Formula  Space group  Case  Functional  Remark  Result  lab value
Sn₄SSeTe₂  Cmmm  -  N12  -  atomic volume 29 Å3/atom  -
HfZrSiO6  I4mm  on the lattice of HfZrTiO6  DFT-r2SCAN  -  calculated bandgap energy 0.9 eV  -
PbMn2S6  P-31m  -  DFT-PBEsol  not the ground state  stiffness matrix element C13 47.10 GPa; stiffness matrix element C33 56.18 GPa; stiffness matrix element C44 21.83 GPa; largest on-site spin moment 2.353 μB; VRH Poisson's ratio 0.337; longitudinal sound velocity v$_{l}$ (polycrystalline) 4.278 km/s  -
In$_{2}$S$_{3}$  Cc  uniaxially strained by -3% along [010]  DFT-HSE06  -  calculated min. direct gap 2.749 eV; orientationally averaged effective hole mass (harmonic average) 1.108 m_e; E$_{strained}$ − E$_{unstrained}$ 1.714 meV atom⁻¹; uniaxial stress σ (positive in tension) -0.640 GPa  unstrained In2S3 (β, I41/amd): smallest direct gap = 2.03 eV (300 K, optical)
ullmannite-type IrBiSe  -  uniaxially strained by -0.8% along [111]  DFT-r2SCAN  -  calculated bandgap energy 0.7 eV  -
β-cristobalite SiO$_{2}$  I$\bar{4}$2d  -2.4% equibiaxial strain in (100)  DFT-r2SCAN  -  calculated min. direct gap 6.747 eV  unstrained SiO2 (P42/mnm): optical gap = 8.75 eV (single crystal, 290 K, optical absorption threshold)
InBPSb  P3m1  -  SevenNet-0 (machine-learned potential)  -  atomic volume 22 Å3/atom  -
Ru$_{3}$Ge  P6$_{3}$/mmc  -  DFT-PBEsol  -  atomic volume 14 Å3/atom  -
InNiGaF$_{6}$  P312  -  DFT-r2SCAN  -  magnetization M 0.2 μB per atom  -
NpFe$_{2}$Si$_{2}$  I4/mmm  +1.5% equibiaxial strain in (001)  MACE-MPA-0 (machine-learned potential)  without LO-TO splitting  ω$_{max}$(Γ) 362 cm⁻¹  -
Al$_{5}$Ga$_{2}$P$_{6}$As  R3m  P = 2 GPa  DFT-PBEsol  -  average electron effective mass 0.33 m_e  -
Mg4La4BiSb3O2  Amm2  -  DFT-PBEsol  -  E$_{form}$ -1.4 eV/atom  -